According to PBEsol+DMFT, epsilon-NbN (under 3 GPa pressure) has a largest persistent d-electron local moment in the paramagnet of 0.123 Bohr magnetons, a largest instantaneous d-shell moment m_inst of 1.593 Bohr magnetons and a quasiparticle mass renormalization of 1.130. According to vdW-DF2, MnIr2Al (P4/mmm, #123) has a magnetic moment of 1.00 μB/atom. At the MACE-MPA-0 (machine-learned potential) level, PtAu5 (P-62m, #189) shows a ΔEf of 0.03 eV/atom. At the PBE0 level, spinel MgSc2S4 shows a theoretical lowest direct band-gap energy E_dir of 3.319 eV. As measured, it has a band gap of 3.0 eV (powder, 300 K, optical).